Experimentally, Cu3SbSe3 (Pnma) has a volume of 20.70 Å³/atom (diffraction). Cu3SbSe3 in #62 was studied in SCAN, where its volume equals 21 A^3/atom.
zinc-blende BeS in F-43m (on the r2SCAN structure) was studied in LC-ωPBE, where its calculated smallest valence-to-conduction band separation at the same k-point equals 12.03 eV.
iridium trisilicide in #186 was studied in BEEF-vdW, where its magnetic moment per atom equals 0.0 Bohr magnetons per atom.
In the lab, AgInSe2 (I-42d) shows a volume of 27.00 Å³/atom (diffraction). Within DFT (r2SCAN), tetragonal silver indium diselenide is found to have a volume of 28 A^3/atom.